Relaxed structures from a DFT study of interstitial Fe in ZnS (F-43m)

They can include metastable forms and reference structures, such as a clean host or a free molecule. Learned potentials proposed many of the starting structures, and made any amorphous part.

A periodic cell (FeS27Zn27, charge +2, atomic moments summing to 3.8 μB), relaxed in r2SCAN:
55
Lattice="-8.0852 0 8.0852 0 8.0852 8.0852 -8.0852 8.0852 0" pbc="T T T"
Zn -2.67 2.682 0.015
Zn -5.42 5.413 0.025
Zn -2.658 0.048 2.673
Zn -5.378 2.707 2.704
Zn -2.702 5.381 2.704
Zn -5.416 8.068 2.679
S -4.043 4.04 4.048
S -6.744 6.713 4.04
S -9.415 9.446 4.051
Zn -8.086 8.078 5.343
Zn -5.429 0.051 5.418
Zn -2.703 2.706 5.382
Zn -5.387 5.384 5.385
Zn -2.67 8.069 5.412
Zn -10.696 5.564 5.526
Zn -5.508 10.613 5.561
S -6.744 4.032 6.724
S -4.039 6.721 6.733
S -12.124 9.441 6.741
S -9.429 12.121 6.724
S -9.372 6.785 6.804
S -6.804 9.349 6.814
Zn -5.421 2.679 8.072
Zn -8.085 5.335 8.086
Zn -2.662 5.415 8.066
Zn -16.168 8.084 8.084
Zn -10.835 8.081 8.085
Zn -5.337 8.076 8.093
Zn -8.086 10.832 8.087
S -9.425 4.034 9.449
S -12.128 6.722 9.444
S -6.8 6.784 9.376
S -14.817 9.417 9.429
S -9.362 9.35 9.366
S -4.043 9.437 9.433
S -9.442 14.833 9.431
S -12.119 12.116 9.472
S -6.741 12.12 9.452
Zn -5.469 5.563 10.645
Zn -10.664 10.616 10.613
Zn -8.098 13.504 10.75
Zn -8.085 8.079 10.835
Zn -16.155 10.76 10.758
S -9.43 6.712 12.134
S -12.126 9.466 12.131
S -6.75 9.45 12.122
S -14.713 12.115 12.145
Fe -12.135 12.112 12.13
S -9.54 12.116 12.119
S -12.129 14.82 12.134
Zn -8.104 10.758 13.499
Zn -16.161 13.505 13.508
S -9.439 9.419 14.835
S -12.136 12.12 14.782
S -14.807 14.827 14.828

A periodic cell (FeS27Zn27, charge +4), relaxed in r2SCAN:
55
Lattice="-8.0852 0 8.0852 0 8.0852 8.0852 -8.0852 8.0852 0" pbc="T T T"
Zn -0.15 0.14 0.151
Zn -2.506 2.488 0.216
Zn -5.403 5.417 0.262
Zn -0.204 2.497 2.518
Zn -2.576 0.136 2.584
Zn -5.4 2.741 2.741
Zn -8.063 5.39 2.745
Zn -2.742 5.393 2.741
Zn -5.393 8.054 2.751
S -4.054 4.046 4.06
S -6.737 6.723 4.063
S -9.439 9.421 4.107
Zn -5.411 0.294 5.408
Zn -8.072 2.742 5.405
Zn -2.741 2.739 5.407
Zn -10.55 5.415 5.403
Zn -5.401 5.386 5.404
Zn -0.269 5.418 5.4
Zn -8.046 8.051 5.41
Zn -2.75 8.056 5.395
Zn -5.399 10.573 5.396
S -6.746 4.04 6.75
S -4.057 6.723 6.741
S -9.415 6.766 6.787
S -6.762 9.421 6.769
S -12.106 9.461 6.795
S -9.461 12.105 6.775
Zn -5.404 2.74 8.076
Zn -8.06 5.387 8.062
Zn -2.741 5.392 8.069
Zn -10.762 8.114 8.121
Zn -5.399 8.055 8.05
Zn -8.104 10.773 8.106
S -9.442 4.076 9.447
S -6.784 6.772 9.413
S -4.096 9.421 9.449
S -9.448 9.459 9.448
S -12.121 12.106 9.434
S -12.099 6.772 9.471
S -14.79 9.419 9.454
S -6.771 12.103 9.464
S -9.444 14.782 9.452
Zn -5.407 5.415 10.546
Zn -8.121 8.117 10.761
Zn -10.784 10.782 10.784
S -9.472 6.776 12.099
S -12.115 9.421 12.118
S -6.793 9.465 12.104
S -9.43 12.105 12.123
S -12.213 14.768 12.213
S -14.701 12.291 12.282
Fe -13.502 13.602 13.48
S -12.296 12.305 14.684
S -9.448 9.422 14.793
S -14.768 14.771 14.768

A periodic cell (FeS27Zn27, charge +4, atomic moments summing to 3.7 μB), relaxed in r2SCAN:
55
Lattice="-8.0852 0 8.0852 0 8.0852 8.0852 -8.0852 8.0852 0" pbc="T T T"
Zn -0.131 0.131 0.128
Zn -2.62 2.622 0.1
Zn -5.412 5.409 0.222
Zn -2.596 0.134 2.598
Zn -0.103 2.614 2.611
Zn -5.4 2.733 2.737
Zn -8.075 5.409 2.725
Zn -2.732 5.405 2.733
Zn -5.413 8.078 2.733
S -4.056 4.05 4.061
S -6.749 6.729 4.066
S -9.443 9.447 4.087
Zn -5.402 0.224 5.403
Zn -8.071 2.731 5.406
Zn -2.736 2.732 5.405
Zn -10.579 5.41 5.386
Zn -5.4 5.405 5.403
Zn -0.223 5.403 5.41
Zn -8.08 8.088 5.394
Zn -2.731 8.078 5.413
Zn -5.4 10.585 5.398
S -6.75 4.055 6.752
S -4.062 6.731 6.753
S -9.421 6.76 6.771
S -12.11 9.447 6.784
S -6.771 9.415 6.774
S -9.463 12.102 6.776
Zn -5.406 2.731 8.071
Zn -8.084 5.399 8.086
Zn -2.726 5.406 8.077
Zn -10.771 8.111 8.115
Zn -5.393 8.088 8.081
Zn -8.108 10.783 8.113
S -6.769 6.762 9.423
S -14.802 9.438 9.448
S -9.447 9.438 9.45
S -4.085 9.446 9.448
S -12.116 12.104 9.422
S -9.451 4.068 9.453
S -12.119 6.765 9.469
S -6.77 12.104 9.467
S -9.448 14.803 9.45
Zn -5.389 5.407 10.581
Zn -8.114 8.112 10.772
Zn -10.781 10.791 10.782
S -9.465 6.765 12.12
S -12.113 9.411 12.116
S -6.78 9.447 12.111
S -9.418 12.105 12.117
S -14.796 12.162 12.178
S -12.173 14.794 12.175
Fe -13.489 13.486 13.49
S -9.449 9.442 14.805
S -12.174 12.162 14.798
S -14.804 14.795 14.806

A periodic cell (FeS27Zn27, atomic moments summing to 2 μB), relaxed in r2SCAN:
55
Lattice="-8.0852 0 8.0852 0 8.0852 8.0852 -8.0852 8.0852 0" pbc="T T T"
Zn -2.653 2.664 0.03
Zn -5.426 5.424 0.028
Zn -2.654 0.015 2.66
Zn -5.385 2.699 2.691
Zn -0.015 2.668 2.665
Zn -5.382 8.063 2.686
S -4.042 4.04 4.043
S -6.734 6.722 4.033
S -9.424 9.42 4.051
Zn -5.405 0.077 5.402
Zn -8.076 2.703 5.388
Zn -2.692 2.701 5.384
Zn -5.389 5.392 5.39
Zn -0.045 5.421 5.422
Zn -8.08 8.072 5.388
Zn -2.693 8.066 5.386
Zn -5.357 10.648 5.358
S -6.732 4.035 6.74
S -9.432 6.719 6.723
S -4.033 6.721 6.741
S -12.109 9.439 6.749
S -6.735 9.404 6.739
S -9.432 12.115 6.746
Zn -8.103 0.051 8.099
Zn -5.384 2.697 8.077
Zn -8.08 5.397 8.081
Zn -10.772 8.074 8.077
Zn -5.388 8.071 8.086
Zn -8.075 10.776 8.078
Zn -10.77 13.468 8.077
S -9.421 4.04 9.433
S -12.12 6.731 9.433
S -6.716 6.71 9.437
S -14.802 9.432 9.442
S -9.412 9.407 9.42
S -4.043 9.418 9.432
S -12.1 12.102 9.402
S -6.738 12.116 9.431
S -9.418 14.812 9.423
Zn -13.417 13.442 10.731
Zn -10.778 5.388 10.778
Zn -8.071 8.071 10.772
Zn -10.773 10.776 10.77
Zn -8.07 13.468 10.768
S -9.437 6.738 12.12
S -12.093 9.376 12.092
S -6.752 9.444 12.114
S -14.939 12.133 12.139
S -9.396 12.101 12.095
S -12.137 14.931 12.137
Fe -13.135 13.026 13.173
Zn -10.711 13.453 13.415
S -9.44 9.433 14.802
S -14.846 14.871 14.838
S -12.123 12.127 14.951

A periodic cell (FeS27Zn27, charge -2), relaxed in r2SCAN:
55
Lattice="-8.0852 0 8.0852 0 8.0852 8.0852 -8.0852 8.0852 0" pbc="T T T"
Zn -10.729 8.087 2.654
S -4.006 4.013 4.008
S -6.714 6.682 3.991
S -9.371 9.407 4.013
Zn -5.366 0.024 5.353
Zn -5.363 5.371 5.364
Zn -8.072 8.012 5.353
Zn -10.741 10.751 5.362
Zn -5.464 10.587 5.476
S -6.707 4.009 6.707
S -9.408 6.698 6.701
S -3.995 6.686 6.723
S -12.084 9.404 6.713
S -9.377 12.075 6.706
S -6.782 9.296 6.782
Zn -10.719 13.418 8.044
Zn -13.447 5.379 8.077
Zn -8.06 5.372 8.063
Zn -5.352 8.022 8.082
Zn -10.683 8.099 8.09
Zn -8.123 10.676 8.122
Zn -13.418 10.773 8.051
S -12.059 12.092 9.325
S -9.384 3.988 9.406
S -12.079 6.717 9.401
S -6.699 6.7 9.413
S -14.771 9.399 9.397
S -4.001 9.409 9.384
S -6.7 12.073 9.375
S -9.387 14.801 9.391
S -9.475 9.443 9.465
Zn -10.727 5.372 10.729
Zn -13.427 8.03 10.737
Zn -8.1 8.103 10.674
Zn -5.362 10.751 10.742
Zn -8.036 13.419 10.712
Zn -13.372 13.461 10.707
Zn -16.079 10.761 10.769
Zn -11.625 11.509 11.629
S -14.921 12.251 12.027
S -9.407 6.729 12.083
S -6.723 9.408 12.08
S -9.319 12.099 12.055
S -12.108 14.931 12.09
S -12.159 9.259 12.153
Fe -13.052 12.755 13.078
Zn -8.092 5.39 13.45
Zn -10.748 8.038 13.433
Zn -8.056 10.777 13.416
Zn -10.7 13.466 13.368
S -9.392 9.399 14.774
S -14.792 14.815 14.793
S -12.005 12.238 14.936
Zn -10.745 10.758 16.103
Zn -16.134 16.167 16.136

A periodic cell (FeS27Zn27, charge -2, atomic moments summing to 1.9 μB), relaxed in r2SCAN:
55
Lattice="-8.0852 0 8.0852 0 8.0852 8.0852 -8.0852 8.0852 0" pbc="T T T"
Zn -5.418 5.421 0.071
Zn -10.748 8.082 2.669
S -4.015 4.011 4.01
S -6.717 6.702 4.005
S -9.387 9.404 4.022
Zn -5.3 10.568 5.274
Zn -5.394 0.031 5.379
Zn -5.364 5.373 5.363
Zn -0.067 5.426 5.404
Zn -8.058 8.046 5.376
Zn -10.756 10.749 5.368
S -6.703 4.005 6.71
S -9.408 6.669 6.68
S -4.009 6.7 6.723
S -12.089 9.39 6.718
S -6.699 9.384 6.7
S -9.411 12.083 6.716
Zn -13.422 10.753 8.043
Zn -10.737 13.438 8.043
Zn -8.088 0.036 8.078
Zn -8.053 5.371 8.059
Zn -5.378 8.043 8.07
Zn -10.679 8.086 8.072
Zn -8.09 10.694 8.078
S -12.042 12.059 9.276
S -9.402 4.011 9.41
S -12.077 6.731 9.397
S -6.682 6.663 9.424
S -14.791 9.425 9.423
S -9.413 9.414 9.403
S -4.014 9.403 9.392
S -6.724 12.071 9.405
S -9.404 14.808 9.405
Zn -10.749 5.384 10.746
Zn -13.452 8.018 10.719
Zn -8.083 8.087 10.671
Zn -5.374 10.744 10.749
Zn -13.354 13.371 10.713
Zn -8.024 13.447 10.716
Zn -16.127 10.787 10.787
Zn -11.552 11.513 11.59
S -9.229 12.049 12.012
S -9.408 6.737 12.081
S -12.066 9.191 12.05
S -6.73 9.393 12.084
S -12.141 14.975 12.11
S -14.978 12.179 12.18
Fe -12.918 12.863 13.049
Zn -10.622 13.378 13.329
Zn -8.036 10.753 13.428
Zn -10.739 8.031 13.454
S -9.427 9.431 14.788
S -14.836 14.844 14.833
S -12.198 12.164 15.017
Zn -10.78 10.789 16.141

A periodic cell (FeS27Zn27, charge -1, atomic moments summing to 1.2 μB), relaxed in r2SCAN:
55
Lattice="-8.0852 0 8.0852 0 8.0852 8.0852 -8.0852 8.0852 0" pbc="T T T"
S -4.008 4.011 4.012
S -6.707 6.694 4.002
S -9.4 9.39 4.011
Zn -10.605 5.35 5.313
Zn -8.064 8.03 5.348
Zn -5.378 0.033 5.371
Zn -5.364 5.364 5.366
Zn -5.459 10.58 5.431
Zn -10.747 10.756 5.365
S -6.707 4.004 6.718
S -9.394 6.721 6.712
S -4 6.692 6.716
S -12.08 9.4 6.713
S -9.383 12.082 6.703
S -6.778 9.341 6.766
Zn -13.428 10.748 8.047
Zn -10.72 13.431 8.038
Zn -13.452 5.394 8.107
Zn -8.053 5.376 8.052
Zn -5.353 8.042 8.055
Zn -10.685 8.116 8.106
Zn -8.135 10.696 8.131
S -12.064 12.082 9.324
S -9.394 4.007 9.4
S -12.077 6.727 9.415
S -6.718 6.734 9.39
S -14.787 9.397 9.402
S -4.01 9.395 9.396
S -6.701 12.077 9.38
S -9.4 14.795 9.402
S -9.48 9.461 9.472
Zn -5.327 5.364 10.614
Zn -10.742 5.373 10.747
Zn -13.438 8.041 10.74
Zn -8.114 8.123 10.684
Zn -16.143 10.735 10.73
Zn -5.363 10.757 10.747
Zn -8.021 13.439 10.71
Zn -10.755 16.145 10.748
Zn -11.527 11.485 11.566
S -14.923 12.23 11.999
S -9.414 6.733 12.084
S -6.714 9.402 12.08
S -9.283 12.087 12.059
S -12.139 14.86 12.13
S -12.15 9.292 12.151
Fe -13.007 12.773 13.056
Zn -8.103 5.397 13.45
Zn -10.742 8.047 13.447
Zn -8.036 10.75 13.434
S -9.392 9.399 14.791
S -14.797 14.801 14.799
S -12.009 12.216 14.942
Zn -10.721 10.736 16.147
Zn -16.144 16.151 16.146

A periodic cell (FeS27Zn27, charge +1, atomic moments summing to 2.8 μB), relaxed in r2SCAN:
55
Lattice="-8.0852 0 8.0852 0 8.0852 8.0852 -8.0852 8.0852 0" pbc="T T T"
Zn -2.591 2.601 0.035
Zn -5.378 5.371 0.138
Zn -2.594 0.055 2.601
Zn -0.02 2.619 2.61
Zn -5.376 2.692 2.695
Zn -8.085 5.382 2.719
Zn -2.692 5.374 2.694
Zn -5.389 8.082 2.718
S -4.035 4.028 4.037
S -6.734 6.721 4.046
S -9.41 9.424 4.041
Zn -5.37 0.084 5.362
Zn -8.068 2.698 5.383
Zn -2.693 2.694 5.377
Zn -10.693 5.411 5.384
Zn -5.385 5.381 5.384
Zn -0.096 5.379 5.373
Zn -8.071 8.077 5.385
Zn -2.704 8.072 5.391
Zn -5.393 10.698 5.401
S -6.729 4.028 6.731
S -9.422 6.744 6.745
S -4.04 6.718 6.734
S -12.107 9.426 6.737
S -9.441 12.104 6.742
S -6.752 9.422 6.75
Zn -5.382 2.694 8.064
Zn -8.074 5.381 8.064
Zn -2.7 5.384 8.075
Zn -10.779 8.086 8.091
Zn -5.382 8.079 8.065
Zn -8.094 10.779 8.093
S -9.413 4.033 9.423
S -6.758 6.752 9.403
S -14.791 9.392 9.402
S -9.441 9.426 9.434
S -4.039 9.417 9.419
S -12.128 12.113 9.424
S -9.398 14.786 9.407
S -12.111 6.748 9.464
S -6.758 12.1 9.464
Zn -5.402 5.411 10.666
Zn -8.096 8.09 10.77
Zn -10.781 10.781 10.774
S -9.447 6.741 12.111
S -12.116 9.429 12.132
S -6.746 9.43 12.106
S -14.884 12.104 12.09
S -9.439 12.108 12.134
S -12.098 14.888 12.053
Fe -13.281 13.314 13.363
S -9.389 9.386 14.795
S -14.765 14.76 14.782
S -12.1 12.087 14.948
Zn -16.157 16.156 16.165

A periodic cell (FeS27Zn27, charge +3, atomic moments summing to 4.5 μB), relaxed in r2SCAN:
55
Lattice="-8.0852 0 8.0852 0 8.0852 8.0852 -8.0852 8.0852 0" pbc="T T T"
Zn -0.13 0.134 0.132
Zn -2.616 2.617 0.102
Zn -5.411 5.413 0.228
Zn -2.589 0.134 2.59
Zn -0.111 2.609 2.606
Zn -5.398 2.733 2.736
Zn -8.071 5.41 2.735
Zn -2.732 5.394 2.737
Zn -5.412 8.069 2.732
S -4.059 4.051 4.06
S -6.743 6.736 4.07
S -9.444 9.445 4.086
Zn -5.402 0.23 5.404
Zn -8.071 2.727 5.409
Zn -2.736 2.736 5.4
Zn -10.574 5.416 5.388
Zn -5.402 5.394 5.406
Zn -0.227 5.408 5.41
Zn -8.08 8.076 5.394
Zn -2.729 8.071 5.413
Zn -5.404 10.575 5.397
S -4.063 6.739 6.747
S -6.753 4.052 6.752
S -9.422 6.765 6.779
S -6.769 9.411 6.773
S -12.11 9.456 6.782
S -9.463 12.108 6.78
Zn -5.41 2.731 8.071
Zn -8.08 5.392 8.084
Zn -2.735 5.408 8.073
Zn -10.772 8.111 8.115
Zn -5.391 8.077 8.082
Zn -8.105 10.774 8.108
S -9.45 4.072 9.45
S -6.775 6.769 9.428
S -9.449 9.449 9.446
S -4.081 9.445 9.447
S -12.114 12.103 9.426
S -9.444 14.797 9.446
S -12.11 6.767 9.469
S -14.804 9.44 9.451
S -6.774 12.109 9.467
Zn -5.391 5.409 10.575
Zn -8.117 8.114 10.77
Zn -10.782 10.78 10.787
S -9.463 6.77 12.115
S -12.117 9.409 12.118
S -6.778 9.452 12.112
S -9.42 12.108 12.118
S -14.797 12.165 12.175
S -12.171 14.798 12.172
Fe -13.486 13.483 13.489
S -9.448 9.44 14.809
S -12.172 12.167 14.799
S -14.805 14.796 14.806

A periodic cell (FeS27Zn27, charge +2, atomic moments summing to 3.7 μB), relaxed in r2SCAN:
55
Lattice="-8.0852 0 8.0852 0 8.0852 8.0852 -8.0852 8.0852 0" pbc="T T T"
Zn -5.393 2.896 2.702
Zn -8.077 5.432 2.719
Zn -10.605 8.116 2.712
S -4.029 4.084 4.08
S -6.741 6.762 4.056
S -9.415 9.475 4.085
Zn -2.691 2.737 5.415
Zn -5.399 5.44 5.392
Zn -0.006 5.408 5.411
Zn -8.076 8.103 5.396
Zn -8.182 2.813 5.502
Zn -10.721 5.344 5.476
Zn -13.489 8.126 5.556
S -4.031 6.746 6.743
S -6.763 9.471 6.74
S -9.44 12.157 6.748
S -6.721 4.067 6.762
S -9.442 6.774 6.755
S -12.117 9.476 6.767
Zn -10.708 2.805 8.027
Zn -8.166 5.351 8.039
Zn -5.398 8.117 7.951
Zn -13.478 5.439 8.114
Zn -2.693 5.409 8.09
Zn -16.157 8.118 8.116
Zn -10.813 8.105 8.11
Zn -13.484 10.789 8.123
Zn -8.105 10.824 8.079
S -9.463 9.477 9.413
S -12.115 12.135 9.434
S -6.767 12.168 9.423
S -9.418 14.823 9.428
S -9.438 4.061 9.475
S -12.14 6.762 9.452
S -6.756 6.767 9.457
S -14.826 9.447 9.456
S -4.035 9.447 9.464
Zn -10.804 5.439 10.79
Zn -13.478 8.113 10.797
Zn -8.28 8.121 10.791
Fe -5.4 8.128 10.808
Zn -16.158 10.794 10.793
Zn -10.803 10.788 10.798
Zn -13.486 13.352 10.791
S -12.135 9.451 12.142
S -6.763 9.457 12.129
S -9.443 12.145 12.125
S -12.129 14.847 12.141
S -9.456 6.737 12.165
S -14.84 12.133 12.161
Zn -10.803 8.117 13.472
Zn -13.478 10.787 13.474
S -9.444 9.433 14.846
S -12.158 12.144 14.84
S -14.843 14.829 14.85

A periodic cell (FeS27Zn27, charge +1, atomic moments summing to 2.9 μB), relaxed in r2SCAN with forces of up to 0.11 eV/Å left:
55
Lattice="-8.0852 0 8.0852 0 8.0852 8.0852 -8.0852 8.0852 0" pbc="T T T"
S -4.061 4.006 4.04
S -6.743 6.748 3.998
S -9.394 9.39 4.007
Zn -5.391 5.497 5.358
Zn -8.069 8.074 5.39
Zn -10.659 10.76 5.355
Fe -5.296 2.632 5.791
S -6.808 4.132 6.695
S -9.411 6.705 6.735
S -4.017 6.724 6.728
S -11.994 9.264 6.696
S -6.717 9.406 6.726
S -9.412 12.107 6.729
Zn -5.375 8.072 8.065
Zn -8.059 10.761 8.059
Zn -10.756 13.468 8.062
Zn -8.138 5.442 8.188
Zn -10.685 7.99 8.19
Zn -13.499 10.825 8.225
S -12.129 6.694 9.449
S -6.702 6.728 9.448
S -14.82 9.406 9.423
S -9.394 9.426 9.444
S -4.015 9.399 9.403
S -12.088 12.128 9.434
S -6.731 12.112 9.404
S -9.415 14.803 9.41
S -9.432 4.003 9.45
Zn -5.373 10.764 10.676
Zn -8.071 13.469 10.749
Zn -10.744 5.399 10.772
Zn -13.456 8.091 10.774
Zn -8.084 8.057 10.769
Zn -16.144 10.765 10.78
Zn -10.776 10.759 10.778
Zn -13.463 13.444 10.78
Zn -10.759 16.15 10.753
S -9.414 6.716 12.135
S -12.109 9.41 12.124
S -6.693 9.425 12.128
S -14.805 12.101 12.122
S -9.427 12.121 12.083
S -12.083 14.764 12.087
Zn -8.155 10.78 13.446
Zn -13.447 16.026 13.439
Zn -10.766 8.08 13.469
Zn -13.459 10.766 13.467
Zn -16.15 13.449 13.462
Zn -10.76 13.446 13.47
S -9.409 9.41 14.813
S -12.106 12.101 14.813
S -14.811 14.785 14.812
Zn -13.454 13.45 16.148
Zn -16.154 16.148 16.149
Zn -10.763 10.764 16.15

A periodic cell (FeS27Zn27, atomic moments summing to 2 μB), relaxed in r2SCAN with forces of up to 0.11 eV/Å left:
55
Lattice="-8.0852 0 8.0852 0 8.0852 8.0852 -8.0852 8.0852 0" pbc="T T T"
Fe -4.841 5.499 2.468
Zn -10.769 8.098 2.704
S -9.402 9.436 4.04
S -4.144 3.996 4.115
S -6.746 6.699 4.075
Zn -8.091 2.678 5.418
Zn -2.644 2.737 5.361
Zn -10.775 5.391 5.401
Zn -13.448 8.091 5.413
Zn -8.062 8.108 5.4
Zn -5.402 5.37 5.474
S -9.378 6.716 6.719
S -4.028 6.733 6.748
S -6.709 9.437 6.748
S -12.084 9.475 6.7
S -9.404 12.138 6.742
S -6.743 4 6.782
Zn -10.61 8.223 7.953
Zn -10.757 2.706 8.108
Zn -13.41 5.391 8.074
Zn -8.044 5.391 8.094
Zn -16.133 8.081 8.104
Zn -5.364 8.094 8.093
Zn -13.45 10.758 8.103
Zn -8.053 10.803 8.081
Zn -10.77 13.478 8.091
S -12.04 6.963 9.25
S -9.356 4.015 9.43
S -6.706 6.736 9.438
S -4.03 9.438 9.446
S -9.37 9.46 9.448
S -12.108 12.115 9.44
S -9.429 14.823 9.443
S -14.788 9.407 9.461
S -6.753 12.139 9.491
Zn -10.59 5.464 10.71
Zn -13.431 8.071 10.806
Zn -8.047 8.087 10.787
Zn -5.399 10.732 10.807
Zn -16.113 10.772 10.787
Zn -10.777 10.769 10.786
Zn -13.446 13.481 10.788
Zn -8.143 13.473 10.816
S -12.108 9.419 12.149
S -14.785 12.121 12.137
S -12.105 14.825 12.142
S -9.365 6.745 12.158
S -6.743 9.403 12.165
S -9.446 12.096 12.159
Zn -10.762 8.079 13.479
Zn -13.442 10.782 13.48
Zn -16.119 13.477 13.491
S -12.099 12.107 14.83
S -14.789 14.811 14.84
S -9.422 9.403 14.855

A periodic cell (FeS27Zn27, atomic moments summing to 2 μB), relaxed in r2SCAN:
55
Lattice="-8.0852 0 8.0852 0 8.0852 8.0852 -8.0852 8.0852 0" pbc="T T T"
Fe -3.043 2.67 2.316
Zn -2.704 5.375 2.677
Zn -5.385 8.067 2.687
S -6.758 6.727 4.028
S -9.431 9.426 4.044
S -3.999 4.043 4.122
Zn -5.438 5.388 5.375
Zn -0.003 5.391 5.391
Zn -8.085 8.076 5.391
Zn -2.69 8.066 5.381
Zn -10.768 10.769 5.457
S -6.749 4.009 6.724
S -9.444 6.719 6.714
S -4.048 6.688 6.702
S -6.747 9.424 6.718
S -12.129 9.404 6.751
S -9.415 12.121 6.76
Zn -8.092 5.388 8.037
Zn -5.491 7.967 7.977
Zn -5.396 2.686 8.081
Zn -2.7 5.388 8.085
Zn -10.78 8.067 8.086
Zn -0.006 8.082 8.076
Zn -8.086 10.769 8.091
Zn -5.392 13.466 8.083
S -4.143 9.231 9.346
S -12.125 6.714 9.429
S -6.765 6.686 9.426
S -14.814 9.403 9.428
S -9.435 9.412 9.428
S -12.126 12.105 9.424
S -6.763 12.133 9.426
S -9.431 14.81 9.424
S -9.345 4.042 9.474
Zn -8.089 8.07 10.774
Zn -16.1 10.769 10.795
Zn -10.78 10.769 10.777
Zn -5.453 10.784 10.754
Zn -13.469 13.466 10.771
Zn -8.109 13.472 10.769
Zn -10.791 16.141 10.766
S -9.429 6.719 12.122
S -12.125 9.404 12.122
S -6.745 9.416 12.118
S -14.801 12.127 12.148
S -9.432 12.11 12.122
S -12.135 14.808 12.126
Zn -10.789 13.469 13.445
Zn -5.393 8.086 13.465
Zn -13.462 10.769 13.463
Zn -8.093 10.754 13.458
S -9.435 9.418 14.81
S -12.138 12.136 14.791
S -14.821 14.816 14.817
Zn -10.805 10.784 16.09

A periodic cell (FeS27Zn27, charge +1, atomic moments summing to 2.8 μB), relaxed in r2SCAN:
55
Lattice="-8.0852 0 8.0852 0 8.0852 8.0852 -8.0852 8.0852 0" pbc="T T T"
Zn -5.402 2.817 2.703
Zn -8.086 5.428 2.714
Zn -10.707 8.125 2.7
Zn -8.087 10.79 2.711
S -4.04 4.078 4.063
S -6.739 6.757 4.056
S -9.435 9.457 4.075
Zn -2.699 2.731 5.407
Zn -5.399 5.426 5.401
Zn -0.008 5.41 5.407
Zn -8.079 8.108 5.396
Zn -8.164 2.786 5.47
Zn -10.735 5.378 5.465
Zn -13.494 8.118 5.484
S -6.754 9.465 6.745
S -6.733 4.059 6.76
S -9.432 6.775 6.762
S -4.042 6.752 6.75
S -12.121 9.455 6.756
S -9.44 12.149 6.751
Zn -10.73 2.795 8.039
Zn -5.391 8.125 8.018
Zn -13.48 5.434 8.106
Zn -8.139 5.371 8.057
Zn -2.697 5.413 8.094
Zn -16.167 8.112 8.114
Zn -10.795 8.111 8.111
Zn -13.479 10.79 8.107
Zn -8.097 10.817 8.091
S -6.771 6.747 9.433
S -9.448 9.467 9.438
S -4.015 9.495 9.41
S -12.126 12.138 9.435
S -6.756 12.164 9.435
S -9.434 14.834 9.443
S -9.433 4.065 9.466
S -12.135 6.759 9.452
S -14.827 9.451 9.452
Zn -10.79 5.434 10.794
Zn -13.48 8.112 10.795
Zn -8.182 8.121 10.804
Fe -5.383 8.137 10.816
Zn -10.798 10.799 10.795
Zn -13.484 13.407 10.796
S -12.134 9.449 12.141
S -9.451 12.156 12.134
S -9.445 6.753 12.16
S -6.784 9.496 12.18
S -14.843 12.131 12.152
S -12.114 14.797 12.161
Zn -10.796 8.116 13.485
Zn -13.478 10.795 13.478
S -9.442 9.439 14.85
S -12.152 12.155 14.833
S -14.841 14.836 14.844

A periodic cell (FeS27Zn27, charge +1, atomic moments summing to 2.9 μB), relaxed in r2SCAN with forces of up to 0.10 eV/Å left:
55
Lattice="-8.0852 0 8.0852 0 8.0852 8.0852 -8.0852 8.0852 0" pbc="T T T"
Zn -2.681 2.698 0.02
Zn -5.371 2.715 2.709
Zn -8.063 5.392 2.705
Zn -5.36 8.091 2.741
S -4.043 4.077 4.047
S -6.697 6.713 4.046
S -9.45 9.413 4.084
Zn -8.064 2.698 5.436
Zn -2.685 2.827 5.405
Zn -5.371 5.402 5.434
Zn -7.964 8.082 5.391
Zn -2.676 8.097 5.428
Zn -5.371 10.779 5.421
Fe -10.73 8.066 5.857
S -9.302 6.599 6.714
S -12.211 9.559 6.735
S -6.717 4.04 6.784
S -4.022 6.737 6.77
S -6.723 9.439 6.771
S -9.4 12.148 6.77
Zn -13.452 5.404 8.108
Zn -16.159 8.102 8.11
Zn -5.371 8.092 8.097
Zn -8.063 10.802 8.111
Zn -10.762 13.492 8.107
Zn -8.004 5.337 8.223
Zn -13.533 10.862 8.24
Zn -10.787 8.141 8.278
S -4.041 9.441 9.442
S -6.71 12.135 9.449
S -9.403 14.816 9.448
S -9.433 4.029 9.483
S -12.116 6.738 9.473
S -6.702 6.756 9.485
S -14.822 9.417 9.498
S -9.39 9.453 9.488
S -12.09 12.146 9.493
Zn -2.683 8.094 10.717
Zn -10.757 5.418 10.817
Zn -8.069 8.089 10.831
Zn -16.142 10.813 10.808
Zn -10.767 10.776 10.829
Zn -13.478 13.469 10.809
S -6.728 9.457 12.137
S -9.386 12.096 12.13
S -9.417 6.745 12.164
S -12.108 9.43 12.167
S -14.806 12.126 12.174
S -12.085 14.843 12.165
Zn -5.465 8.1 13.495
Zn -10.759 13.357 13.471
Zn -16.151 13.501 13.502
S -9.414 9.436 14.858
S -12.118 12.118 14.855
S -14.809 14.825 14.864
